DFT results

We ran SevenNet-l3i5+D3(BJ) (machine-learned potential) on Cs2GeCl3I3 (R3m) and found that its formation energy from the elements is -1.3 eV atom⁻¹. When Tb<sub>2</sub>Cr<sub>3</sub>Ru (No. 40) is calculated with DFT (PBE), the V/N is 18 Å³ per atom. We ran DFT (PBEsol) on SnSi<sub>7</sub> (No. 215) (remark: doubtful: the gap is so narrow that the bands may be crossed or inverted) and found that its calculated energy band gap is 0.1 eV. When CdZnSeTe (No. 25) (-2.4% biaxial strain in the (100) plane, other dimensions held) is calculated with BLYP+D3, the strain energy per atom is 12.60 meV atom⁻¹ and the mean biaxial stress (tension positive) is -3.020 GPa. We ran hybrid DFT (HSE06) on In<sub>5</sub>P<sub>3</sub>As<sub>2</sub> (No. 8) and found that its calculated minimum direct band gap is 1.035 eV. Experimentally, In5P3As2 (alloy, F-43m) has a band gap of 0.93 eV (film, 4 K, photoluminescence). When MnP-type PtGe (+0.8% biaxial strain in the (001) plane) is calculated with DFT (r2SCAN), the distance from germanium to the furthest atom in its first coordination sphere is 2.705 Å and the strain along the (001) plane normal is -0.872 %. We ran DFT (PBE) on NiAs-type MoN (No. 194) (+1.5% biaxial strain in the (0001) plane, other dimensions held) and found that its average nearest-neighbor distance is 2.196 Å, its shortest N–neighbor distance in the first coordination shell is 2.196 Å and its distance from nitrogen to the furthest atom in its first coordination sphere is 2.196 Å. We ran non-SCC DFTB (tight binding) on orthorhombic tridymite (SiO<sub>2</sub>) (No. 20) (+0.8% uniaxial strain along [100]) and found that its lowest zone-center optical phonon frequency (negative if imaginary) is 54.92 1/cm. We ran optB88-vdW on Ta3Nb4N7 (I4/mmm) (-3% biaxial strain in the (001) plane) and found that its electronic density of states near the Fermi level (within about 0.4 eV) is 0.443 states/eV per atom. We ran PET-MAD-S 1.6 (machine-learned potential) on C15 HfZn<sub>2</sub> (No. 227) (remark: without LO-TO splitting) and found that its top zone-centre optical mode is 279 1/cm. When Ge is calculated with DFT (PBE) (remark: without LO-TO splitting), the top zone-centre optical mode is 275 1/cm. Experiment gives it a highest zone-centre phonon of 301 cm⁻¹ (Raman spectroscopy). We ran rSCAN on a sheet of Zr2S3Se and found that its VBM depth below vacuum is 6.4 eV. We ran PET-OMAD-S (machine-learned potential) on an atomically thin sheet of Bi<sub>4</sub>S<sub>3</sub>Te<sub>3</sub> (+3% uniaxial strain in its plane, at right angles to a shortest lattice vector, other dimensions held) and found that its strain energy per atom is 4.069 meV atom⁻¹ and its uniaxial stress (tension positive) is 1.425 N/m. When CsCl-type RuAl (+0.75% biaxial strain in the (111) plane) is calculated with PET-MAD-S 1.6 (machine-learned potential), the strain energy per atom is 1.822 meV atom⁻¹ and the mean biaxial stress (tension positive) is 2.930 GPa. When WReS2Se2 (P-6m2) (at 6 GPa) is calculated with PBE+D3(BJ), the magnetic moment per atom is 0.1 μB/atom. When half-Heusler TaFeSb (No. 216) (+1.5% uniaxial strain along [110]) is calculated with hybrid DFT (HSE06), the calculated energy band gap is 1.7 eV. Experiment gives unstrained TaFeSb (F-43m) a band gap of 0.53 eV (room-temperature FTIR reflectance).